Z phase (TaCrN) by OFR2 => near-Fermi-level density of states (DOS, window half-width ≈ 0.2 eV) 0.354 states/eV per atom
Cu3Sn (Pm-3m, #221) by hybrid DFT (HSE06) => computed bandgap 0.00 eV [lab value: Cu3Sn (Cmcm): band gap 0 eV (metallic, no gap)]
Ba2AgP (R-3m, #166) by DFT (PBEsol) (remark: doubtful) => direction-averaged optical dielectric constant 11.15, polarization-averaged long-wavelength refractive index 3.339
InAsO4 (Cmcm, #63) by MACE-MPA-0 (machine-learned potential) => bulk modulus 71 GPa
Ge2MnSe4 (R-3m), at 3 GPa by r2SCAN+rVV10 => near-Fermi-level density of states (DOS, window half-width ≈ 0.2 eV) 0.380 states/eV per atom, spin polarization ratio near the Fermi energy 48.95 %, max. atomic spin moment ms 3.916 μB
K2NaLiTe2 (P-4m2, #115) by PET-OMat-S (machine-learned potential) => atomic volume 33.4 Å³/atom
Ba3Cd3SbAs2H3 (R3, #146) by WC => atomic volume 23.3 Å³/atom
kesterite Cu2ZnSnSe4 by PET-OMAD-S (machine-learned potential) => formation energy per atom -0.37 eV atom⁻¹ [lab value: formation enthalpy -392 kJ/mol (calorimetry of direct synthesis from the elements)]
NaGaSnO4 (I-4, #82), on the lattice of NaGaGeO4 by DFT (LDA) => computed bandgap 2.37 eV
PdAgN2 (R-3m), on the lattice of PdAgO2 by DFT (r2SCAN) => near-Fermi-level density of states (DOS, window half-width ≈ 0.2 eV) 0.951 states/eV per atom, average electron speed at the Fermi level 2.326 10⁵ m/s, ħω_p (directional average) 3.553 eV, basal-plane Drude plasma energy ħω_p 3.657 eV, Drude plasma energy ħω_p along the c axis 3.336 eV, product of resistivity and electron mean free path, averaged over directions 10.12 10⁻¹⁶ Ω m²
In4N3Sb (Pm, #6) by hybrid DFT (HSE06) => atomic volume 19.2 Å³/atom
ZrPd3Au2 (Cmmm, #65), +2% biaxial strain in the (001) plane, other dimensions held by DFT (PBEsol) => near-Fermi-level density of states (DOS, window half-width ≈ 0.2 eV) 0.354 states/eV per atom, strain energy 15.04 meV atom⁻¹, mean biaxial stress (tension positive) 7.072 GPa
YSc2In3Te6 (C2/m, #12) by SevenNet-0 (machine-learned potential) => atomic volume 32.7 Å³/atom
SrMoIr (P4/nmm, #129) by PET-OMAD-S (machine-learned potential) => bulk modulus 76 GPa
Ni3Ge (I4/mmm) by HISS => computed bandgap 0.00 eV
In4GaP4As (Imm2) by GFN1-xTB (tight binding) => elastic-constant Debye temperature TD 259.6 K
Ru5IrNi3 (P31m, #157) by DFT (r2SCAN) => atomic volume 12.8 Å³/atom
Cd3ZnTe4 (P3m1, #156) by Stillinger-Weber (force field) (remark: without LO-TO splitting) => highest phonon wavenumber at q = 0 (without LO–TO splitting) 261 cm^-1
Co2FeAl (Fm-3m), +0.75% uniaxial strain along [111] by DFT (PBEsol) => near-Fermi-level density of states (DOS, window half-width ≈ 0.2 eV) 0.279 states/eV per atom, average electron speed at the Fermi level 6.014 10⁵ m/s, spin polarization ratio near the Fermi energy 55.78 %, max. atomic spin moment ms 2.735 μB, strain energy 0.709 meV atom⁻¹, uniaxial stress (tension positive) 2.679 GPa [lab value: CoFe0.5Al0.5 (Pm-3m): ordered moment 2.68 μB (film, 10 nm, for Fe, 300 K, XMCD sum rules)]
VTiSiC3 (P3m1), +3.6% shear strain between [11-20] and [1-100] by DFT (PBEsol) => frequency of the lowest Γ-point optical mode (negative values denote imaginary frequencies) 95.89 cm^-1
V3Co4Zn (R-3m) by DFT (PBEsol) => frequency of the lowest Γ-point optical mode (negative values denote imaginary frequencies) 133.7 cm^-1
GaGeAs (R-3m, #166), on the lattice of GaGeSb by DFT (r2SCAN) => average distance from each atom to its closest neighbor 2.580 Å, average As-site bond length (4 nearest neighbors) 2.599 Å
Al2PSb (P3m1, #156) by DFT (r2SCAN) => unit-cell edge length a 4.101 Å, lattice constant c 6.789 Å, mass per unit volume 3.470 g/cc, average distance from each atom to its closest neighbor 2.454 Å, shortest P nearest-neighbour distance 2.380 Å, maximum distance from P to its first-shell neighbors 2.465 Å
Pb2Cd2S3Te (Pm) by hybrid DFT (HSE06) => computed bandgap 1.74 eV